r²SCAN predicts that rhombohedral Ti3C2O2 [R-3m] has a modulus of elasticity in shear of 49 GPa and a tensile modulus of 124 GPa. HSE06 predicts that triclinic LiHgZn3InS6 [P1] has a computed energy gap of 2.62 eV. r²SCAN gives the (021) face of orthorhombic OsSeS [Pmn21] (remark: may be polar) a surface energy σ of 1.42 J/m2. r²SCAN predicts that D024 TiPt3 has a formation energy of -0.92 eV atom⁻¹. r2SCAN+U predicts that rhombohedral nickel vanadium oxide (Ni6V2O9) [R-3] has a modulus of elasticity in shear of 97 GPa and a tensile modulus of 248 GPa. r²SCAN gives K2CaTaAs3 [Pnma] a bulk modulus K of 22 GPa. r²SCAN predicts that the (010) face of orthorhombic intermetallic RuGaAl [Fdd2] has a surface energy σ of 1.93 J/m2. HSE06 gives triclinic W7PoO24 [P1] a computed energy gap of 1.80 eV. r2SCAN+rVV10 gives tetragonal K2SrTh4Mg6P6N4S [I4/mmm] a Wulff-averaged surface energy of 0.52 J/m2, a fraction of the Wulff shape covered by the predominant {hkl} family of 66 %, a Wulff shape flatness of 4.67, an elongation of the crystal's equilibrium form of 1, a degree of sphericity of the equilibrium crystal habit of 0.64 and a formation energy E_f of 5 nm NPs of -1.240 eV atom⁻¹. r²SCAN predicts that Cs3Pd6Se8 [Amm2] has an atomic volume of 30.9 Å³ per atom. a hybrid's calculation of manganese's light (HSE06 ΔSCF on r2SCAN+U's structure, scaled to measurement) gives orthorhombic magnesium zinc sulfide (MgZn2S3) [Cmc21] a Mn²⁺ emission energy of 2.21 eV. r2SCAN+rVV10 gives hexagonal cobalt gold oxide (CoAuO2) [P63/mmc] (spin-unpolarized) a crystallographic density Dx of 11.03 g/cm3 and an E_coh of 4.59 eV atom⁻¹.